Sr2LaTa3O11 (Immm): theory against experiment

### Volume
| source | value | notes |
|---|---|---|
| DFT-r2SCAN | 14.34 Å³/atom | calculated |
| DFT-HSE06 | 14.34 Å³/atom | calculated |
| expt. | 13.71 Å³/atom | diffraction |